First-principles data

Compound & Symmetry & Case & Method & Remark & Result & measured \\
\hline
trigonal AgCuAl$_{2}$ & No. 156 & - & PBEsol & - & frequency of the lowest Γ-point optical mode (negative values denote imaginary frequencies) 74.52 cm-1 & - \\
LiBr & P63/mmc & - & HSE06@PBE & - & calculated lowest direct bandgap 6.010 eV & LiBr (NaCl structure, Fm-3m): band gap 7.95 eV \\
alpha-PbO2-type TiO$_{2}$ & - & - & r2SCAN & - & ρ 4.307 g cm⁻³; mean NN distance 1.881 Å; cell length a 4.549 Å; length of lattice vector b 5.516 Å; c 4.909 Å; average distance from the Ti site to its 6 nearest neighbors 1.973 Å & density 4350 kg/m³, or 4.35 g/cm³ (α-PbO2 type, orthorhombic, theoretical (X-ray) density), a = 4.531, b = 5.501, c = 4.906 Å (powder, on the paper's own axes) \\
rhombohedral AsSbSTe$_{2}$ & No. 160 & - & optB88-vdW & - & cell volume per atom 29.2 Å3/atom & - \\
rutile SnO$_{2}$ & - & - & HSE06 & - & calculated lowest direct bandgap 2.423 eV & band gap 3.6 eV (n-type) \\
Li2AgF3 & C2/m & - & PET-MAD-S 1.6 (machine-learned potential) & doubtful: it relaxed to a cell whose proportions differ from the given one's by over 8% & ΔE relative to P$\bar{3}$m1 74.24 meV/atom & - \\
cubic AlN & No. 225 & - & HSE06 & - & calculated band-gap energy 5.75 eV & AlN (2H wurtzite, P63mc): band gap 6.3 eV (direct) \\
monoclinic GeC$_{3}$O$_{8}$ & No. 5 & +3% axial strain in the [100] direction & HSEsol & - & calculated lowest direct bandgap 6.415 eV & - \\
monoclinic Au$_{2}$Na$_{3}$Ag$_{3}$Se$_{4}$ & No. 8 & - & PBE & - & cell volume per atom 27.0 Å3/atom & - \\
cubic Pb$_{2}$FeCoO$_{6}$ & No. 225 & under 8 GPa & PET-OMat-S (machine-learned potential) & - & cell volume per atom 11.1 Å3/atom & - \\
CuAu-ordered InGaP$_{2}$ & No. 115 & - & PET-MAD-S 1.6+D3(BJ) (machine-learned potential) & - & cell volume per atom 22.5 Å3/atom & - \\
SiGe & P63/mmc & -1.2% uniaxial strain along [11-20] & Tersoff (force field) & - & cell volume per atom 21.1 Å3/atom & - \\
trigonal MgZnO$_{2}$ & No. 156 & - & PBE & - & calculated lowest direct bandgap 1.456 eV & MgZnO2 (alloy, P63mc): band gap 4.5 eV (film) \\
rhombohedral HfAlCSi & No. 160 & - & PET-OMat-S (machine-learned potential) & - & elastic constant C$_{44}$ 21.71 GPa; polycrystalline Poisson's ratio ν (Hill average) 0.344; isotropic aggregate V$_{P}$ 5.440 km s⁻¹; polycrystalline transverse sound velocity 2.651 km s⁻¹; Debye temperature derived from elastic moduli 363.7 K & - \\
cubic Ni$_{4}$N & No. 215 & under biaxial strain of +1% in the (001) plane & PBE & - & N(E) within ~0.2 eV of E$_{F}$ 0.941 states/eV per atom; elastic strain energy 0.100 meV/atom; ⟨σ$_{∥}$⟩ (tension positive) 0.180 GPa & - \\
GeSi4C5 & I-4m2 & on the lattice of SnSi4C5 & r2SCAN & - & calculated lowest direct bandgap 1.980 eV & - \\
CdSO4 & Cmcm & - & rSCAN & - & calculated band-gap energy 3.52 eV & - \\
AgO4I & I-42m & +1% biaxial strain in the (001) plane & vdW-DF-C09 & - & elastic strain energy 0.855 meV/atom; ⟨σ$_{∥}$⟩ (tension positive) 0.905 GPa & - \\
monoclinic Ge$_{4}$SSe$_{3}$ & No. 6 & under 3 GPa & rev-vdW-DF2 & - & electron effective mass 0.18 m₀ & - \\
rhombohedral Al$_{2}$Ga$_{2}$PAs$_{3}$ & No. 160 & - & GFN1-xTB (tight binding) & - & cell volume per atom 22.5 Å3/atom & - \\
tetragonal TaNb$_{2}$Ru$_{9}$ & No. 123 & - & PET-MAD-S 1.6 (machine-learned potential) & - & frequency of the lowest Γ-point optical mode (negative values denote imaginary frequencies) 82.03 cm-1 & - \\
trigonal Ag$_{2}$GaAlO$_{4}$ & No. 164 & - & PBEsol & without LO-TO splitting & highest optical phonon frequency at Γ 722 cm-1 & - \\
hexagonal Y$_{4}$P$_{2}$O$_{3}$ & No. 187 & - & PBEsol & - & ρ 4.834 g cm⁻³; mean NN distance 2.400 Å; cell length a 7.104 Å; c 3.659 Å; average first-shell bond length around the Y site 2.356 Å & - \\
tetragonal NbW & No. 123 & in the unit cell of NbRu & LDA & - & N(E) within ~0.2 eV of E$_{F}$ 0.536 states/eV per atom; average band velocity magnitude at E$_{F}$ 9.023 10⁵ m/s & - \\
matlockite-type PbFBr & - & - & PBE+D3(BJ) & - & calculated lowest direct bandgap 2.597 eV & - \\
monoclinic Sc$_{2}$In$_{3}$GaN$_{6}$ & No. 8 & ε$_{biax}$ = +2.4% in the (001) plane, all other strains zero & LDA & - & harmonic mean of the directional hole effective masses 0.670 m₀ & - \\
orthorhombic TaW$_{2}$ & No. 69 & - & r2SCAN & - & N(E) within ~0.2 eV of E$_{F}$ 0.453 states/eV per atom; average band velocity magnitude at E$_{F}$ 7.469 10⁵ m/s & - \\
tetragonal SrNbO$_{3}$ & No. 127 & -0.8% axial strain in the [001] direction & PBEsol & - & N(E) within ~0.2 eV of E$_{F}$ 0.242 states/eV per atom & - \\
scheelite-type AgReO$_{4}$ & - & - & SevenNet-l3i5 (machine-learned potential) & - & heat of formation -1.25 eV atom⁻¹ & formation enthalpy -736.4 kJ/mol \\
trigonal SiC$_{5}$ & No. 156 & - & PET-MAD-S 1.6 (machine-learned potential) & - & cell volume per atom 7.2 Å3/atom & - \\
monoclinic NbTiSi$_{4}$ & No. 12 & - & LDA & - & cell volume per atom 14.1 Å3/atom & - \\
ferroelectric LiNbO$_{3}$ & No. 161 & +2% axial strain in the [11$\bar{2}$0] direction & PBEsol & - & elastic strain energy 1.946 meV/atom; uniaxial stress (tension positive) 3.298 GPa & - \\